Computed values

Q: What does r²SCAN give for hexagonal Li3Sb (space group P6_3/mmc, No. 194)?
A: The calculated Eg is 0.86 eV.
Measurements on Li3Sb (P63/mmc) find a band gap of 1.0 eV (α, Na3As type, thermal gap, approximate).

Q: What does RPBE+D3 give for trigonal GaInSb2 (space group P3m1, No. 156) (uniaxial strain ε = +3% along [1-100])?
A: The atomic volume is 33.1 Å³/atom.

Q: What does PBEsol give for monoclinic Ni8SiGe7 (space group Pm, No. 6) (+1.6% equibiaxial strain in (001))?
A: The distance from Ni to its farthest first-shell neighbor is 2.897 Å and the strain along the (001) plane normal is -1.762 %.

Q: What does r²SCAN give for hexagonal RuSi (space group P6_3/mmc, No. 194) (starting prototype: NiAs)?
A: The density of electronic states g(E) within roughly 0.2 eV on either side of the Fermi level is 0.472 states/eV per atom, the avg. Fermi velocity vF is 2.368 10⁵ m/s and the relative energy vs. the P213 polymorph is 250.7 meV/atom.

Task: estimate the MACE-MPA-0 (machine-learned potential) result for rhombohedral Zr3Si3N8 (space group R3, No. 146).
Answer: polycrystalline shear modulus in the Voigt-Reuss-Hill approximation 65.48 GPa, polycrystalline Young's modulus (Hill) 167.8 GPa, second-order elastic constant C11 216.1 GPa, second-order elastic constant C12 79.85 GPa, second-order elastic constant C13 75.99 GPa and second-order elastic constant C33 260.5 GPa

Task: estimate the PBEsol result for orthorhombic WTiSiGe (space group Pmm2, No. 25).
Answer: ρ 9.286 g/cm³, average distance from each atom to its closest neighbor 2.607 Å, lattice constant a 3.057 Å, unit-cell edge length b 8.066 Å, cell length c 4.822 Å and avg. NN distance at the W site (12 neighbors) 2.774 Å

Task: estimate the PBE result for trigonal Ta2ZrN3 (space group P-3m1, No. 164).
Answer: atomic volume 11.2 Å³/atom

Q: What does LDA give for monoclinic Mo2S3Se (space group Cm, No. 8)?
A: The atomic volume is 17.6 Å³/atom.

Q: What does PET-MAD-S 1.6 (machine-learned potential) give for orthorhombic GeSiO4 (space group Cmmm, No. 65) (uniaxial strain ε = +3% along [010]) (remark: without LO-TO splitting)?
A: The ω_max(Γ) is 863 cm^-1.

Task: estimate the LDA (VWN) result for cubic MnTe2 (space group Pa-3, No. 205).
Answer: magnetic moment 0.99 μB/atom

Task: estimate the r2SCAN+rVV10 result for CuO (space group Cmce) (-1.2% biaxial strain in the (001) plane).
Answer: density of electronic states g(E) within roughly 0.2 eV on either side of the Fermi level 0.658 states/eV per atom

Q: What does PBE give for CuPt-ordered Ga2PAs?
A: The energy difference ΔE with respect to the P-4m2 ordered configuration is 1.880 meV/atom.

Q: What does r²SCAN give for NaCl-type KBr?
A: The calculated lowest direct bandgap is 5.068 eV.
Measurements on KBr (Fm-3m) find a band gap of 7.4 eV (rock salt, mostly low-temperature values).

Q: What does PBE give for GaAlAsSb (space group R3m) (remark: without LO-TO splitting)?
A: The ω_max(Γ) is 343 cm^-1.

Task: estimate the WC result for LuScO3 (space group P3m1).
Answer: E_f -3.52 eV/atom

Task: estimate the PBE0 result for monoclinic In3Ga2ScN6 (space group C2/m, No. 12) (uniaxial strain ε = +3% along [001]).
Answer: calculated Eg 2.59 eV

Q: What does PBE give for cubic InS (space group Fm-3m, No. 225)?
A: The ρ is 5.299 g/cm³, the average distance from each atom to its closest neighbor is 2.844 Å, the lattice constant a is 5.689 Å and the avg. NN distance at the S site (6 neighbors) is 2.844 Å.
Measurements on InS (Pnnm) find a density of 5.18 g/cm³.

Q: What does SevenNet-l3i5 (machine-learned potential) give for monoclinic HfSnSiO6 (space group P2, No. 3)?
A: The atomic volume is 20.5 Å³/atom.

Task: estimate the PBE result for monoclinic SnGe2Si3N8 (space group Pm, No. 6) (remark: without LO-TO splitting).
Answer: ω_max(Γ) 995 cm^-1

Q: What does r2SCAN+rVV10 give for rhombohedral NiBr2 (space group R-3m, No. 166) (+0.8% equibiaxial strain in (0001))?
A: The calculated Eg is 1.63 eV.
In the lab, unstrained NiBr2 (R-3m) shows a band gap of 3.5 eV (single crystal, 100 K, photoconductivity).

Q: What does PET-OMat-S (machine-learned potential) give for D022 Ni3Ta (under 6 GPa pressure)?
A: The atomic volume is 12.0 Å³/atom.
In the lab, Ni3Ta (I4/mmm) at ambient pressure shows a volume of 12.26 Å³/atom (diffraction).

Q: What does LDA give for PdBi (space group P63/mmc)?
A: The density of electronic states g(E) within roughly 0.2 eV on either side of the Fermi level is 0.480 states/eV per atom and the avg. Fermi velocity vF is 8.550 10⁵ m/s.

Q: What does LDA (VWN) give for tetragonal Co2RuNb (space group P4/mmm, No. 123)?
A: The density of electronic states g(E) within roughly 0.2 eV on either side of the Fermi level is 1.031 states/eV per atom and the avg. Fermi velocity vF is 3.306 10⁵ m/s.

Task: estimate the PBE result for rhombohedral Al2SbAs (space group R3m, No. 160).
Answer: E_f -0.29 eV/atom

Q: What does LDA+SOC give for cubic AcH2 (space group Fm-3m, No. 225) (uniaxial strain ε = -2.25% along [111])?
A: The density of electronic states g(E) within roughly 0.2 eV on either side of the Fermi level is 0.300 states/eV per atom, the avg. Fermi velocity vF is 5.668 10⁵ m/s, the energy difference ΔE with respect to the unstrained lattice is 2.884 meV/atom and the σ_uniaxial (tensile > 0) is -2.504 GPa.

Task: estimate the PBEsol result for orthorhombic NbHf5 (space group Pmm2, No. 25).
Answer: E_f 0.06 eV/atom

Q: What does r²SCAN give for monoclinic CuVBr2F (space group P2/m, No. 10) (under 5 GPa pressure)?
A: The distance from Cu to its farthest first-shell neighbor is 2.507 Å and the relative volume change is -8.542 %.

Task: estimate the Stillinger-Weber (force field) result for trigonal Zn3SeTe2 (space group P3m1, No. 156).
Answer: bulk modulus 69 GPa

Q: What does revPBE give for orthorhombic In2ZnSe4 (space group Aem2, No. 39) (+1.2% equibiaxial strain in (001))?
A: The calculated Eg is 1.09 eV.
Measurements on unstrained In2ZnSe4 (phase not stated) find a band gap of 1.82 eV (single crystal, photoelectric measurements).

Q: What does PBE give for MgGeN2 (space group R-3m)?
A: The atomic volume is 9.7 Å³/atom.

Q: What does GW (G0W0 from PBE) give for tetragonal PbTiO3 (space group P4mm)?
A: The calculated lowest direct bandgap is 4.005 eV.

Task: estimate the r²SCAN result for α-PbO2-type MgH2 (input symmetry: Pca21, No. 29).
Answer: E_f -0.26 eV/atom
Experiment gives MgH2 (P42/mnm) a formation enthalpy of -75 kJ/mol (298 K).